1. Cd₃O₂S (Cc, #9): Boltzmann equation in r2SCAN mean lattice thermal conductivity at 300 K by the Boltzmann equation in r2SCAN 3.76 W/(m K), lattice thermal conductivity in its worst direction at 300 K by the Boltzmann equation in r2SCAN 3.41 W/(m K), ratio of the best direction's lattice thermal conductivity to the worst's at 300 K by the Boltzmann equation in r2SCAN 1.18, mean width of the phonons, as a share of their frequency, at 300 K by the Boltzmann equation in r2SCAN 1.57 %, share of the lattice thermal conductivity that is tunnelling between modes at 300 K by the Boltzmann equation in r2SCAN 4.14 %
2. Bi₃InSe₆ (R3m, #160): r2SCAN+rVV10 calculated band gap 0.78 eV; vs measured: Bi1.5In0.5Se3 (alloy, R-3m): band gap = 0.6 eV (film, optical)
3. YAl₂Si₂ (P3̄m1, #164): r2SCAN meta-GGA volume 20.0 Å³ per atom; vs measured: volume = 20.06 Å³/atom (diffraction)
4. HfVO4 (C2/m): r2SCAN meta-GGA volume 13.0 Å³ per atom
5. CaErTe2 (R-3m), (10-17) surface: r2SCAN+rVV10 work function 3.11 eV
6. rock-salt BaTe (Fm-3m): AMSET (on r2SCAN's bands) mobility of electrons in the photodiode 24.8 cm²/(V s), mobility of holes in the photodiode 15.3 cm²/(V s)
7. Mg₂ZnSe₂S (Cmc2₁, #36): r2SCAN+rVV10 lattice thermal conductivity in its best direction at 300 K by the Boltzmann equation in r2SCAN 10.59 W/(m K)
8. SrSbO₂Cl (Cmcm, #63): r2SCAN+rVV10 magnetic moment 0.00 μB per atom
9. LiTaO₃ (Pnma, #62): HSE06 hybrid DFT calculated least direct gap 4.27 eV, calculated band gap with spin-orbit coupling 4.27 eV; vs measured: LiTaO3 (R3c): smallest direct gap = 4.9 eV (298 K), band gap = 4.7 eV
10. Ti₄TaC₄ (I4/m, #87), (001)-oriented surface: r2SCAN meta-GGA surface energy 1.85 J/m²
11. Tl₂CeAg₂S₄ (C2/m, #12): a photodiode's simulation (drift-diffusion, with HSE06's gap and carriers and r2SCAN's spectrum) (remark: for evenly absorbed light, since the calculation absorbs none) photodiode bandwidth 0.0487 GHz, saturation current density 21.7 A/cm²
12. Sr₂Ga (C2/m, #12): optB86b-vdW magnetic moment 0.00 μB per atom
13. LaIr₂Al₂ (P4/nmm, #129), (100)-oriented surface: r2SCAN meta-GGA surface energy 1.63 J/m²
14. Li2SnSe3 (Cc): r2SCAN meta-GGA formation energy -0.96 eV per atom
15. Ho2TeSe2 (Immm): HSE06 hybrid DFT density 6.47 g/cm³, energy above competing phases 12 meV/atom
16. α-Y₂TiO₅: HSE06 hybrid DFT calculated band gap 5.19 eV